First-principles data

CoNiAl2 (P21), (001) surface, 9.1 Å film; PET-OMat-S (machine-learned potential); surface energy γ 2.5 J/m^2
AlCl2CrO2 (Pmm2, no. 25), Mn at the Cr position (MnCr), 1/4 substitution; rev-vdW-DF2; total spin moment m_s of the cell 13 μ_B; largest on-site spin moment 3.748 μ_B
manganese niobium oxide (MnNbO4) (Cmmm, no. 65), W at the Nb position (WNb), 1/6 substitution; WC (remark: doubtful); total spin moment m_s of the cell 0.186 μ_B; largest on-site spin moment 3.723 μ_B
GaAlO3, (100) film, about 12 Å thick (on the ordered crystal's own axes), with In for the outermost Al; HSE06@PBE; conduction band minimum below the vacuum level 3.8 eV
GeNiPdSi (Pmm2, no. 25); PET-OMat-S (machine-learned potential); lowest zone-center optical phonon frequency (negative if imaginary) 102.4 1/cm
Co-Al compound CoAl6 (Immm, no. 71), (010) surface plane, film thickness 9.4 Å; LDA (remark: doubtful: it includes the strain energy of another functional's geometry); surface energy γ 1.5 J/m^2
ordered Si0.5Ge0.5 (11-20) surface (P3m1, no. 156), film thickness: 4.0 Å, termination: H; HSE06@PBE; calculated energy band gap 2.8 eV [experimental value: Si0.5Ge0.5 (alloy, amorphous): optical gap 1.45 eV (film, hydrogenated a-Si,Ge:H, about 50 at.% Ge, glow discharge, Tauc plot)]
SrCuNiAs2 (I-4m2); PET-OMat-S (machine-learned potential); elastic modulus C44 33.98 GPa
Ru-Cu-Al compound RuCuAl4 (R-3m, no. 166), (11-20) surface plane, film thickness 8.2 Å; PET-MAD-S 1.6 (machine-learned potential); surface energy γ 1.4 J/m^2
rock-salt ClNa (Fm-3m, no. 225); r2SCAN; volume per atom 22 Å³ per atom [experimental value: volume 21.99 Å³/atom (293 K, diffraction)]
NbSSe (P-6m2, no. 187), Te at the Se position (TeSe), 1/8 substitution; GFN1-xTB (tight binding) (remark: doubtful: the cells may differ in a second way, such as a distortion that only some of them made, so their differences needn't come from the stated change); density of states within about 0.4 eV of the Fermi energy 1.006 states/eV per atom
ordered NbW0.5Mo1.5 (Cmm2, no. 35); PET-OMat-S (machine-learned potential); incompressibility 226 GPa
ClSbSn2 (11-20) surface (R-3m, no. 166), film thickness 4.5 Å; PBE; surface energy γ 0.2 J/m^2
yttrium scandium indium nitride (YSc2In2N5) (C2/m, no. 12), (110) surface plane, film thickness 9.4 Å; rev-vdW-DF2; conduction band minimum below the vacuum level 3.7 eV
ordered Mg0.4Cd0.2Zn0.4O (R3m, no. 160), Mn at the Zn position (MnZn) (site 1 of 2), Mn doping level: 16.7%; PBE; total spin moment m_s of the cell 4.92 μ_B; largest on-site spin moment 4.213 μ_B
t-HfO2 (100) surface, film thickness 19.5 Å; PBE; conduction band minimum below the vacuum level 1.8 eV [experimental value: HfO2 (phase not stated): electron affinity 2.7 eV]
TiTaNb2N4 (P3m1), Bi substituting for Ta, 1 in 4; PBE; density of states within about 0.4 eV of the Fermi energy 0.324 states/eV per atom
iron chloride (FeCl2) (R-3m, no. 166), nanosheet, 4L; LDA (VWN); magnetic moment per atom 1.3 μ_B/atom
magnesium cadmium zinc oxide (Mg3CdZn2O6) (Cm, no. 8); MACE-MPA-0 (machine-learned potential); incompressibility 149 GPa
NiAs-type PV; PBE (remark: doubtful: it includes the strain energy of another functional's geometry); formation energy per atom -0.8 eV atom⁻¹ [experimental value: formation enthalpy -255.2 kJ/mol, or -1.322 eV/atom (298 K)]
hafnium zirconium niobium telluride (HfZrNbTe6) (Cm, no. 8); r²SCAN+rVV10; formation energy per atom -0.8 eV atom⁻¹
Ag-Al compound AgAl6 (C2/m, no. 12); PBEsol; lattice parameter a 8.764 Å; b 4.053 Å; unit cell dimension c 6.501 Å
scandium titanium nitride (ScTiN2) (P4/mmm, no. 123), Pb at the Sc position (PbSc), 1/8 substitution; r2SCAN; ΔE_sub 9.2 eV
β-Ge3N4 (P63/m); PBEsol; lattice parameter a 8.094 Å; unit cell dimension c 3.098 Å; mass density 5.176 g/cm^3; mean nearest-neighbor separation 1.846 Å; shortest interatomic distance 1.843 Å [experimental value: a = 8.028, c = 3.077 Å (β); Ge3N4 (hexagonal): density 5.25 g/cm³ (powder, 298 K)]